Calculated properties

Crystal; Symmetry; observed; Method; Result
Hg3Cd3SeTe5; P3m1; -; Stillinger-Weber (force field); "elastic constant C44 16.32 GPa; Poisson's ratio (Hill average) 0.319; longitudinal speed of sound in a polycrystal 3.125 km/s; transverse speed of sound in a polycrystal 1.611 km/s; elastic Debye temperature 167.8 K"
LaC6; P63/mmc; -; MACE-MPA-0 (machine-learned potential); elastic constant C44 3.09 GPa
YInGa2O6; R3; -; SevenNet-l3i5 (machine-learned potential); "elastic constant C44 60.33 GPa; Poisson's ratio (Hill average) 0.337; longitudinal speed of sound in a polycrystal 6.360 km/s; transverse speed of sound in a polycrystal 3.155 km/s; elastic Debye temperature 460.7 K"
tetragonal Ti2IrCu; #123; -; MACE-MPA-0 (machine-learned potential); "elastic constant C44 75.37 GPa; Poisson's ratio (Hill average) 0.409"
tetragonal InB2AsSb2; #119; -; PET-MAD-S 1.6 (machine-learned potential); elastic constant C44 3.61 GPa
trigonal AlGa2Sb3; #156; -; MACE-MPA-0 (machine-learned potential); "elastic constant C44 22.11 GPa; Poisson's ratio (Hill average) 0.284; Vickers hardness (empirical estimate) 3.858 GPa; longitudinal speed of sound in a polycrystal 4.144 km/s; transverse speed of sound in a polycrystal 2.276 km/s; elastic Debye temperature 243.5 K"
tetragonal YSc2AlN4; #139; -; PET-OMat-S (machine-learned potential); "elastic constant C44 139.7 GPa; Poisson's ratio (Hill average) 0.214; longitudinal speed of sound in a polycrystal 8.821 km/s; transverse speed of sound in a polycrystal 5.318 km/s; elastic Debye temperature 769.7 K"
BiSbSTe2; R3m; -; LDA; "elastic constant C44 26.50 GPa; Poisson's ratio (Hill average) 0.247"
tetragonal RuCoAl2; #123; -; SevenNet-0 (machine-learned potential); "elastic constant C44 72.98 GPa; Poisson's ratio (Hill average) 0.369; longitudinal speed of sound in a polycrystal 6.194 km/s; transverse speed of sound in a polycrystal 2.823 km/s; elastic Debye temperature 406.2 K"
rhombohedral CdCuS2; #160; -; PET-OMat-S (machine-learned potential); "elastic constant C44 12.11 GPa; Poisson's ratio (Hill average) 0.391; longitudinal speed of sound in a polycrystal 4.190 km/s; transverse speed of sound in a polycrystal 1.772 km/s; elastic Debye temperature 214.5 K"
rhombohedral W3Mo3Co7; #160; -; PET-OMat-S (machine-learned potential); "elastic constant C44 94.75 GPa; Poisson's ratio (Hill average) 0.285; longitudinal speed of sound in a polycrystal 5.600 km/s; transverse speed of sound in a polycrystal 3.071 km/s; elastic Debye temperature 436.4 K"
hexagonal K2CdZnP2; #187; -; PET-MAD-S 1.6 (machine-learned potential); "elastic constant C44 17.54 GPa; Poisson's ratio (Hill average) 0.227; longitudinal speed of sound in a polycrystal 4.659 km/s; transverse speed of sound in a polycrystal 2.768 km/s; elastic Debye temperature 307.9 K"
tetragonal LiO4I; #88; -; SevenNet-0 (machine-learned potential); "elastic constant C44 8.04 GPa; Poisson's ratio (Hill average) 0.273; longitudinal speed of sound in a polycrystal 3.093 km/s; transverse speed of sound in a polycrystal 1.728 km/s; elastic Debye temperature 229.3 K"
tetragonal ordered NiIn0.5Al0.5; #123; -; MACE-MPA-0 (machine-learned potential); "elastic constant C44 85.36 GPa; Poisson's ratio (Hill average) 0.353; longitudinal speed of sound in a polycrystal 5.186 km/s; transverse speed of sound in a polycrystal 2.471 km/s; elastic Debye temperature 344.1 K"
tetragonal FePd6Ag; #123; -; EAM (force field); "elastic constant C44 69.53 GPa; Poisson's ratio (Hill average) 0.377; longitudinal speed of sound in a polycrystal 4.646 km/s; transverse speed of sound in a polycrystal 2.062 km/s; elastic Debye temperature 283.4 K"
Pt (platinum); -; C44 76.5 GPa (single crystal, 300 K), Poisson's ratio 0.39 (298 K), longitudinal speed of sound 3.96 km/s (polycrystal, 293 K), transverse speed of sound 1730 m/s, or 1.73 km/s (293 K), Debye temperature 240 K (fcc); r2SCAN; "elastic constant C44 60.65 GPa; Poisson's ratio (Hill average) 0.408; longitudinal speed of sound in a polycrystal 4.028 km/s; transverse speed of sound in a polycrystal 1.590 km/s; elastic Debye temperature 216.1 K"
CdGeN2; R3m; -; PET-MAD-S 1.6 (machine-learned potential); "elastic constant C44 44.59 GPa; Poisson's ratio (Hill average) 0.322; longitudinal speed of sound in a polycrystal 5.487 km/s; transverse speed of sound in a polycrystal 2.813 km/s; elastic Debye temperature 393.2 K"
trigonal Al2NP; #156; -; MACE-MPA-0 (machine-learned potential); "elastic constant C44 53.89 GPa; Poisson's ratio (Hill average) 0.300; Vickers hardness (empirical estimate) 8.209 GPa; longitudinal speed of sound in a polycrystal 8.394 km/s; transverse speed of sound in a polycrystal 4.485 km/s; elastic Debye temperature 602.1 K"
Cu; Fm-3m; C44 75 GPa (single crystal, 300 K), Poisson's ratio 0.343 (annealed), longitudinal speed of sound 4660 m/s (sheet, grade M-1, acoustic wave velocities), transverse speed of sound 2.27 km/s (298 K), Debye temperature 345 K (calorimetric); SCAN; "elastic constant C44 88.08 GPa; Poisson's ratio (Hill average) 0.334; longitudinal speed of sound in a polycrystal 5.194 km/s; transverse speed of sound in a polycrystal 2.593 km/s; elastic Debye temperature 386.3 K"
rhombohedral In4NP2As; #160; -; GFN1-xTB (tight binding); elastic constant C44 8.87 GPa
trigonal Zn6SSe4Te; #156; -; MACE-MPA-0 (machine-learned potential); "elastic constant C44 20.17 GPa; Poisson's ratio (Hill average) 0.310; longitudinal speed of sound in a polycrystal 4.177 km/s; transverse speed of sound in a polycrystal 2.190 km/s; elastic Debye temperature 252.4 K"
tetragonal Ba2FeNbO6 (barium iron niobate); #123; -; MACE-MPA-0 (machine-learned potential); elastic constant C44 82.08 GPa
rhombohedral ScZnAlO4; #160; -; MACE-MPA-0 (machine-learned potential); elastic constant C44 50.36 GPa
cubic CoGaAl; #216; -; PBEsol; "elastic constant C44 48.22 GPa; Poisson's ratio (Hill average) 0.335; longitudinal speed of sound in a polycrystal 5.759 km/s; transverse speed of sound in a polycrystal 2.868 km/s; elastic Debye temperature 390.7 K"